compound  symmetry  system  theory  remark  result  measured
Ba<sub>2</sub>LaNbO<sub>6</sub>  C2/m, no. 12  +1% [010] uniaxial strain  r2SCAN+D3(BJ)  -  strain energy 0.715 meV atom⁻¹; uniaxial normal stress (compression negative) 1.425 GPa  -
Zn<sub>3</sub>Cd<sub>2</sub>HgTe<sub>6</sub>  P3m1, no. 156  -  PET-MAD-S 1.6 (machine-learned potential)  -  incompressibility 42 GPa  -
LaTlSe2  R-3m  -  r2SCAN+SOC  -  electron effective mass 1.15 mₑ  -
GaAl<sub>5</sub>N<sub>5</sub>As  R3, no. 146  -  DFT (PBEsol)  -  shear sound speed (polycrystalline) 4.676 km s⁻¹; Debye temperature Θ<sub>D</sub> from the average sound velocity 673.0 K  -
Ni<sub>2</sub>Te  Cmcm, no. 63  +1.5% (010) biaxial strain  HSE12  -  theoretical E<sub>g</sub> 0.00 eV  -
NaAgPo  P4/nmm, no. 129  -  hybrid DFT (HSE06)  -  formation energy from the elements -0.55 eV atom⁻¹  -
CaZr2TeO8  Cmmm  -  r2SCAN+rVV10  -  atomic volume 12.7 Å³ per atom  -
WSTe  R3m, no. 160  -1.5% (0001) biaxial strain  r2SCAN+D3(BJ)  -  theoretical E<sub>g</sub> 0.80 eV  -
C2MgN2S2  P21/c  -  r2SCAN+D3(BJ)  -  density 1.904 g/cm³; mean NN distance 1.428 Å; unit-cell edge length a 5.364 Å; cell length b 3.731 Å; unit cell dimension c 12.25 Å; β angle of the conventional unit cell 92.28 degrees  -
PdAl<sub>2</sub>  Fm-3m, no. 225  under +2.25% shear between [110] and [001]  hybrid DFT (HSE06)  without LO-TO splitting  ω<sub>max</sub>(Γ) 279 cm⁻¹  -
LiMoCl<sub>6</sub>  R-3, no. 148  -  PBEsol+DMFT  -  largest lasting magnetic moment of any d shell in the paramagnetic regime 0.863 Bohr magnetons; highest instantaneous on-site magnetic moment of the d electrons 1.828 Bohr magnetons; effective mass enhancement 1.669  -
SrPdH6  R-3m  -  DD-r2SCANH  -  theoretical E<sub>g</sub> 3.44 eV  -
Ba<sub>3</sub>La  I4/mmm, no. 139  -  DFT (LDA)  -  theoretical E<sub>g</sub> 0.00 eV  -
SrCa<sub>3</sub>S<sub>4</sub>  R-3m, no. 166  -  DFT (r2SCAN)  -  atomic volume 24.2 Å³ per atom  -
Lu2Mn3NiSi4  C222  -  DFT (PBEsol)  -  lowest zone-centre optic mode frequency (negative when imaginary) 83.00 cm⁻¹  -
YSbSe  I4/mmm, no. 139  -  r2SCAN-L  -  formation energy from the elements -1.43 eV atom⁻¹  -
PtNi<sub>2</sub>Co<sub>3</sub>  P4/mmm, no. 123  -  BEEF-vdW  -  average DOS within approximately ±0.2 eV of the Fermi level 1.348 states/eV per atom; spin polarisation of the electronic states near the Fermi level -76.88 %; largest on-site spin moment 1.804 Bohr magnetons  -
LaGaSe2  P21  at 1 GPa  HISS+SOC  -  theoretical E<sub>g</sub> 1.26 eV  -
Mg6ZrTe8  Fm-3m  -  DFT (r2SCAN)  -  harmonic average of the effective mass of holes over crystal directions 0.355 mₑ  -
LiCdAs  R-3m  -  r2SCAN+rVV10  -  formation energy from the elements -0.39 eV atom⁻¹  -
In<sub>4</sub>BiSb<sub>3</sub>  I4mm, no. 107  -  vdW-DF-cx  -  average DOS within approximately ±0.2 eV of the Fermi level 0.328 states/eV per atom  -
PoGa<sub>2</sub>S<sub>4</sub>  I4/m, no. 87  -  DFT (PBEsol)  -  atomic volume 23.5 Å³ per atom  -
Au<sub>3</sub>Pd<sub>2</sub>In  P-6m2, no. 187  cell parameters taken from Au<sub>3</sub>Ag<sub>2</sub>In  DFT (PBEsol)  -  ρ × λ parallel to the c axis 15.25 10⁻¹⁶ Ω m²  -
CsSbF<sub>6</sub>  Fm-3m, no. 225  -  HSE06+BSE  -  E<sub>B</sub> of the lowest-lying direct exciton 4.609 eV; lowest bright exciton energy 4.459 eV; RI at 589 nm (incl. excitons) 1.364  CsSbF6 (R-3): refractive index = 1.406 (powder, at 589 nm, along c, grain immersion in white light)
CsPbTlCl6  P312  -1% biaxial strain in the (11-20) plane  DFT (LDA)  doubtful: it relaxed to a cell whose proportions differ from the given one's by over 8%  atomic volume 33.3 Å³ per atom  -
CaCd<sub>2</sub>O<sub>3</sub>  P-3m1, no. 164  -  DFT (r2SCAN)  -  atomic volume 13.4 Å³ per atom  -
NaAlAsH  P6<sub>3</sub>mc, no. 186  under 9 GPa pressure  PBEsol+D3(BJ)-ATM  -  theoretical E<sub>g</sub> 1.50 eV  -
Mg<sub>5</sub>CdHfO<sub>8</sub>  Immm, no. 71  -  DFT (r2SCAN)  -  low-frequency dielectric constant 13.5  -
NiC2N2S2  C2/m  -  BEEF-vdW  -  formation energy from the elements 0.13 eV atom⁻¹  formation enthalpy = 22.8 kcal/mol (298 K)
Cs<sub>2</sub>Sn<sub>2</sub>O<sub>3</sub>  R-3m, no. 166  -  DFT (PBEsol)  -  theoretical E<sub>g</sub> 0.84 eV  -
AuBGeO4  I-4  -  DFT (PBEsol)  without LO-TO splitting  ω<sub>max</sub>(Γ) 911 cm⁻¹  -
Pb4SnTe5  I4/mmm  -  optB88-vdW  -  electron effective mass 0.13 mₑ  -